{"formula": "CdCSe3", "sg": "R-3c", "xc": "r²SCAN", "average volume per atom [A^3/atom]": 23.6}
{"formula": "Pb2CdTe3", "sg": "P-3m1, No. 164", "xc": "HSEsol", "calculated VBM–CBM gap [eV]": 0.47}
{"formula": "calcite-type cadmium carbonate", "case": "-0.75% strain applied along the [0001] axis", "xc": "GGA-PBEsol", "E_strained − E_unstrained [meV per atom]": 0.141, "σ (uniaxial, tension positive) [GPa]": -0.481}
{"formula": "TiP-type zirconium monoarsenide", "case": "(0001) plane strained biaxially by +2%", "xc": "r²SCAN", "calculated VBM–CBM gap [eV]": 0.00, "experimental value": "unstrained ZrAs (P63/mmc): band gap = 0 eV (metallic, no gap)"}
{"formula": "SrNi2As2", "sg": "I4/mmm", "xc": "GGA-PBEsol", "average DOS within approximately ±0.2 eV of the Fermi level [states/eV per atom]": 0.534}
{"formula": "IrCu", "sg": "P4/mmm, No. 123", "xc": "MACE-MPA-0 (machine-learned potential)", "lowest zone-centre optic mode frequency (negative when imaginary) [cm^-1]": 143.6}
{"formula": "Ag3Cu3Sn2", "sg": "P-6m2, No. 187", "xc": "AM05", "average DOS within approximately ±0.2 eV of the Fermi level [states/eV per atom]": 0.262}
{"formula": "Ga4As3Sb", "sg": "P3m1", "case": "on the lattice of Al4As3Sb", "xc": "LDA", "calculated VBM–CBM gap [eV]": 0.00, "experimental value": "GaAs0.75Sb0.25 (alloy, F-43m): band gap = 1.08 eV (film, 300 K, photoemission)"}